At the DFT (r2SCAN) level, a neutral Sn vacancy (12-fold site) in Y2Sn3Sb (I41/amd) (24-atom cell) shows an average outward relaxation of the first-neighbor shell around the defect of -0.091 Å and a maximum change in position of a host atom of 0.399 Å.
At the DFT (PBEsol) level, Zr3ZnIn2 (P4/mmm) shows a formation enthalpy of -0.36 eV atom⁻¹.
At the hybrid DFT (HSE06) level, chalcopyrite CdGeP2 (I-42d) shows a calculated widest gap in the density of states around EF of 1.667 eV and a calculated occupied-unoccupied gap of 1.667 eV. Measurements on it find a band gap of 1.8 eV.
At the LAK level, Mg6ZnO7 (I4/mmm, #139) (remark: doubtful: it includes the strain energy of another functional's geometry) shows a formation enthalpy of -2.82 eV atom⁻¹.
At the DFT (r2SCAN) level, V_{Mg}^{0} (9-fold site) in BaMg5Ga2 (Immm, #71) (32-site supercell, all Δμ = 0 relative to the elemental phases) (remark: doubtful) shows a defect formation enthalpy ΔHf of 1.34 eV.
According to rVV10, v_{Te}^{0} (site 2 of 4) in MoVTe4 (P-3m1, #164) (36-atom supercell) has a net spin magnetization integrated over the cell of 7.916 μB and a maximum local spin moment of 1.756 μB.
According to hybrid DFT (HSE06), Ta4IrC2 (P21/m, #11) has an average DOS within approximately ±0.4 eV of the Fermi level of 0.382 states/eV per atom.
According to PBEsol+DMFT, Si_{As} in Sr2Cr3As2O2 (C2, #5) (site fraction 1/8) has a max. long-lived d moment (PM state) of 3.633 μB and a largest instantaneous d-shell moment m_inst of 3.743 μB.
According to DFT (r2SCAN), Pb_{As} (5-fold site) in LaIrPdAs2 (P4/nmm, #129) (site fraction 1/16) has a substitutional energy of 1.19 eV.
At the hybrid DFT (HSE06) level, Pb_{Nb} (5-fold site) in BaNb4O6 (P4/mmm, #123) (site fraction 1/16) shows a substitutional energy of 5.39 eV.
According to r²SCAN+SOC, the ScPtSn(10-10) surface (P63mc, #186) (7.8 Å thick) has an electron work function of 4.76 eV.
At the DFT (PBEsol) level, Mo10B4AsP (I422, #97) shows an average DOS within approximately ±0.4 eV of the Fermi level of 0.662 states/eV per atom, a Voigt–Reuss–Hill shear modulus of 122.8 GPa, a Young's modulus (Voigt–Reuss–Hill average) of 322.7 GPa, a highest Gamma-point phonon wavenumber of the calculated cell of 602.3 cm-1, a mixing enthalpy with respect to I4/mcm Mo5B2P and I4/mcm Mo5B2As of 1.147 meV/atom and a polycrystalline Poisson's ratio ν (Hill average) of 0.314.
According to r²SCAN+D3(BJ)-ATM, orthorhombic CuGeO3 (Pmma) (remark: not the ground state) has a maximum local spin moment of 0.714 μB.
At the r²SCAN+D3(BJ) level, V_{La}^{0} in LaTaN2O (Pbcm, #57) (40-atom supercell) shows a net spin magnetization integrated over the cell of 3 μB and a maximum local spin moment of 0.369 μB.
According to DFT (PBEsol), a (100) film of Ti3GaAl2 (about 8 Å thick ({112} on the underlying tetragonal axes), with In for the outermost Al) has an electron work function of 4.19 eV.
According to r²SCAN+rVV10, Ni3AgSn3 (Cm, #8) has an average DOS within approximately ±0.2 eV of the Fermi level of 0.494 states/eV per atom.